When Ca3N2 in I4/mmm, no. 139 is calculated with r2SCAN, the magnetic moment is 0.10 μB/atom.
When GaIn4CuNi2 in R-3m, no. 166 (spin-restricted) is calculated with r2SCAN, the bulk modulus is 99 GPa.
When Pt2CrO6 in Pmn21 is calculated with r2SCAN+U, harmonic, the lowest optical phonon at Γ (negative if imaginary) by r2SCAN+U is 53 cm⁻¹, the highest phonon at Γ without the LO shift by r2SCAN+U is 725 cm⁻¹, the lowest phonon among the waves that double the cell (negative if imaginary) by r2SCAN+U is 34 cm⁻¹, the most imaginary phonon (negative, or 0 if there is none) by r2SCAN+U is 0 cm⁻¹, the top of the phonon spectrum by r2SCAN+U is 728 cm⁻¹ and the mean phonon frequency by r2SCAN+U is 418 cm⁻¹.
We ran r2SCAN+rVV10 on Pd3BrCl5 in P-1, no. 2 and found that its volume is 23.3 Å³/atom.
We ran r2SCAN+U on K2MnRuO4 in P2/m and found that its density is 4.73 g/cm³ and its energy above competing phases is 58 meV/atom.
When Mn3Pr4GeO12 in P-1, no. 2 is calculated with HSE06 (remark: 4f moments left out), the magnetic moment is 0.65 μB/atom.
Experimentally, AcBr3 (P63/m) has a volume of 33.06 Å³/atom (diffraction). We ran r2SCAN+D4 on AcBr3 in R-3, no. 148 and found that its volume is 43.3 Å³/atom.
We ran r2SCAN on RhMgSi in Pnma, no. 62 and found that its density is 5.61 g/cm³, its cohesive energy is 4.69 eV/atom and its states at Fermi level is 0.37 per eV per atom.